Simulation summary

formula & space group & system & method & remark & result & measured \\
\hline
Cu$_4$SiGeSe$_6$ & Cm, No. 8 & - & MACE-MPA-0 (machine-learned potential) & - & incompressibility 55 GPa & - \\
Ir$_8$Cu & I4/mmm, No. 139 & (110) slab, 5.7 Å film & r2SCAN & - & E$_{surf}$ 2.99 J/m^2 & - \\
Mg$_3$PtPd & - & thin (001)-oriented layer, about 9 Å thick ({110} on the underlying tetragonal axes), with Li for the outermost Mg & HSE12s & - & electronic density of states near the Fermi level (within about 0.2 eV) 0.284 states/eV per atom & - \\
Fe$_4$IrCoGe$_2$ & P$\bar{4}$m2, No. 115 & $\mathrm{As_{Ge}}$, 1 in 8 & r2SCAN+rVV10 & doubtful & M$_{tot}$ per cell 45.36 Bohr magnetons & - \\
MgHgI2 & R-3m & (11-20) surface, 8.2 Å film & optPBE-vdW & doubtful: the cells may differ in a second way, such as a distortion that only some of them made, so their differences needn't come from the stated change & ionization potential (IP) 5.60 eV & - \\
Na$_2$MoCl$_4$F$_2$ & C2/m, No. 12 & - & PET-OMat-S (machine-learned potential) & - & atomic volume 21.8 Å^3/atom & - \\
Ca2Cu3Ge & P63/mmc & (10-10) surface, 4.6 Å film & PET-MAD-S 1.6 (machine-learned potential) & - & E$_{surf}$ 0.87 J/m^2 & - \\
CsInVCl$_6$ & P312, No. 149 & (11$\bar{2}$0) slab, 13.0 Å film & r2SCAN+rVV10 & not the ground state & ionization potential (IP) 4.89 eV & - \\
foordite SnNb$_2$O$_6$ & - & - & PET-OMAD-S (machine-learned potential) & - & atomic volume 12.9 Å^3/atom & volume = 12.87 Å³/atom (diffraction) \\
Cu$_3$Nb$_2$O$_8$ & P$\bar{1}$, No. 2 & - & PBEsol & not the ground state; doubtful & spin polarization around the Fermi energy -8.29 % & - \\
Ga$_2$S$_2$Se & I4$_1$md, No. 109 & $\mathrm{Hg_{Ga}}$, 1 in 12 & LDA & doubtful: it includes the strain energy of another functional's geometry & ΔE$_{sub}$ 2.27 eV & - \\
Pb4S2SeTe & R-3m & neutral S-on-Se antisite, 32-atom cell & HSE06 & - & calculated largest gap near E$_F$ 0.942 eV; calculated highest occupied to lowest unoccupied eigenvalue gap 0.942 eV & - \\